Formula & Space group & Case & Method & Remark & Result & experimental value \\
\hline
CsHgIBr2 & P4/mmm & - & PBEsol & - & electronic DOS in a window of about ±0.2 eV centered on the Fermi energy 0.151 states/eV per atom & - \\
HgF & I4/mmm, No. 139 & - & r2SCAN+D4 & - & volume per atom 18.1 Å3/atom & volume 18.25 Å³/atom (diffraction) \\
half-Heusler TiCoSb & F-43m & - & MACE-MPA-0 (machine-learned potential) & - & lowest optical-branch frequency at the BZ center (negative for an imaginary mode) 197.6 cm⁻¹ & - \\
GaAlSb$_{2}$ & Pmn2$_{1}$, No. 31 & - & PBEsol & doubtful & CBM effective mass 0.04 m0 & - \\
NbMoCo & Ima2, No. 46 & - & PET-OMat-S (machine-learned potential) & - & lowest optical-branch frequency at the BZ center (negative for an imaginary mode) 132.4 cm⁻¹ & - \\
Ba2HgZnO4 & P4/mmm & +2% biaxial strain in the (001) plane, other dimensions held & PBE & - & E$_{strained}$ − E$_{unstrained}$ 6.789 meV/atom; half-trace of the in-plane stress tensor (compression negative) 2.911 GPa & - \\
P & Cmce, No. 64 & -0.5% (010) biaxial strain & PBE+D3(BJ) & without LO-TO splitting & highest Γ-point phonon frequency 466 cm⁻¹ & unstrained P (orthorhombic A17 black phosphorus, Cmce): highest zone-centre phonon 467 cm⁻¹ (Raman) \\
Nb3VO8 & Cmmm & - & PBEsol & not the ground state; doubtful & E$_{form}$ -2.59 eV atom⁻¹ & - \\
HfSe$_{2}$ & P2$_{1}$/c, No. 14 & +2% (100) biaxial strain & PBE & - & E$_{strained}$ − E$_{unstrained}$ 8.392 meV/atom; half-trace of the in-plane stress tensor (compression negative) 2.787 GPa & - \\
Si$_{4}$C$_{3}$Ge & P$\bar{4}$3m, No. 215 & - & LDA & doubtful & electronic DOS in a window of about ±0.2 eV centered on the Fermi energy 0.113 states/eV per atom & - \\
RbMg4ScAs4 & P2/m & - & HSE03 & - & calculated energy gap 0.93 eV & - \\
Li$_{4}$PCl & R$\bar{3}$m, No. 166 & - & HSE06@PBE & - & calculated smallest valence-to-conduction band gap at the same k-point 1.494 eV & - \\
PbFeO2 & P4/mmm & - & PBE & - & volume per atom 14.3 Å3/atom & - \\
Y2ScAlN4 & Cm & - & PET-OMAD-S+D3(BJ) (machine-learned potential) & - & E$_{form}$ -1.75 eV atom⁻¹ & - \\
Mg & Fm-3m & - & r2SCAN & - & volume per atom 22.6 Å3/atom & Mg (P63/mmc): volume 23.79 Å³/atom (diffraction) \\
BaMgB8 & Pmn21 & - & MACE-MPA-0 (machine-learned potential) & - & volume per atom 10.8 Å3/atom & - \\